First-principles data

compound & symmetry & case & method & remark & result & experiment \\
\hline
ordered In$_{0.75}$Ga$_{0.25}$Te & P3m1 & - & PBE+D3(BJ) & - & calculated ε(lowest unoccupied) − ε(highest occupied) 0.081 eV & - \\
Fe2Co5 & - & (100) film, about 8 Å thick ({310} on the underlying cubic axes), with Ru for the outermost Fe & RPBE & - & calculated E$_g$ 0.00 eV & - \\
Ge2SSe & Pmc21 & sheet, 3 layers & LDA (VWN) & doubtful: it includes the strain energy of another functional's geometry & cleavage energy E$_{cl}$ 0.38 J/m2 & - \\
BiIS (0 1 0) & Pnma & 4.2-Å-thick slab & GGA-PBE & - & CBM depth below vacuum 4.44 eV & BiIS (Pnma): electron affinity = 4.3 eV (film, nanostructure, UPS ionisation energy minus optical gap) \\
In2GaP3 & Imm2 & (100) surface, 8.0 Å film & GLLB-SC & - & calculated direct band gap 2.440 eV & - \\
cubic Na$_2$S (1 1 0) & - & 9.3-Å-thick slab & HSE06@PBE & - & ionization potential 5.31 eV & - \\
ordered In$_{0.75}$Al$_{0.25}$P & Pmm2 & neutral phosphorus monovacancy (VP) (next to 4 In), supercell of 32 atoms & GGA-PBE & - & average outward displacement of the defect's nearest neighbors -0.271 Å; largest displacement of a host atom 0.406 Å & - \\
B20 PtAl & P213 & - & GGA-PBE & - & lattice parameter a 4.920 Å; density 12.38 g/cc; average distance from each atom to its closest neighbor 2.624 Å; minimum interatomic distance 2.624 Å & a = 4.864 Å (cubic chiral B20 (FeSi type), 300 K, powder XRD), density = 12.8 g/cm³ (X-ray) \\
GeSiSn & P3m1 & neutral antisite silicon on the tin sublattice (SiSn) (next to 1 Ge and 3 Si), supercell of 36 atoms & HSE & doubtful: the step to a band edge, which was taken from another method's bands, may not hold here & calculated ε(lowest unoccupied) − ε(highest occupied) 0.000 eV & - \\
O$_3$Pb$_4$S & - & freestanding sheet & MACE-MPA-0 (machine-learned potential) & doubtful: the cell and its end members may not have kept one structure & mixing enthalpy ΔH$_{mix}$ with respect to PbO and PbS in the same 2D structure 70.51 meV/atom & - \\
CGe$_2$O$_2$ & I-4m2 & freestanding sheet, 5 monolayers & PBE+D3(BJ) & - & cleavage energy E$_{cl}$ 0.38 J/m2 & - \\
C$_6$GePbSi$_6$Sn$_2$ & Pm & - & rSCAN & - & mean density of states in a window of roughly ±0.4 eV centred on E$_F$ 0.140 states/eV per atom & - \\
monoclinic ZrO2 & P21/c & (010) surface, 10.4 Å film & PBE0@PBE & - & calculated E$_g$ 4.19 eV & bulk ZrO2 (P21/c): band gap = 5.5 eV \\
SiTiY & P4/nmm & - & r²SCAN & - & mean density of states in a window of roughly ±0.2 eV centred on E$_F$ 0.484 states/eV per atom; spin polarisation near the Fermi level -24.42 %; largest on-site spin moment 0.727 μB & - \\
Ti2HgSn & Pmmm & Bi substituting for Sn, 25% Bi & r²SCAN & - & mean density of states in a window of roughly ±0.4 eV centred on E$_F$ 0.725 states/eV per atom & - \\
B11 AgZr (1 1 0) & P4/nmm & 4.9-Å-thick slab & r²SCAN & - & mean density of states in a window of roughly ±0.2 eV centred on E$_F$ 1.002 states/eV per atom & - \\
CuPt-ordered Ga$_{0.5}$Al$_{0.5}$As (11-20) & R3m & 10.1-Å-thick slab & r²SCAN & - & ionization potential 5.41 eV & - \\
3R-ZrCl2 & R3m & sheet, 2 layers & HSE06@PBE & - & calculated E$_g$ 1.44 eV & - \\
RbTlTe & Pnma & (010) surface, 7.7 Å film & GGA-PBEsol & - & calculated E$_g$ 1.07 eV & - \\
ZrVWC2 & R3m & (11-20) surface, 9.3 Å film & r²SCAN & - & electron work function 3.47 eV & - \\
GaP & - & - & MACE-MPA-0 (machine-learned potential) & - & bulk modulus 80 GPa & bulk modulus = 88.7 GPa (zincblende) \\
C$_2$Hf$_3$N$_4$W$_3$ & P321 & - & PET-OMAD-S (machine-learned potential) & - & formation energy per atom -0.86 eV atom⁻¹ & - \\
rock-salt YSe & Fm-3m & P substituting for Se, 25% P & GGA-PBEsol & doubtful & mean density of states in a window of roughly ±0.4 eV centred on E$_F$ 0.427 states/eV per atom & - \\
K2NiF4-type O$_4$Sr$_2$V (0 0 1) & - & 12.6-Å-thick slab & GGA-PBE & doubtful: it includes the strain energy of another functional's geometry & E$_{surf}$ 0.58 J/m2 & - \\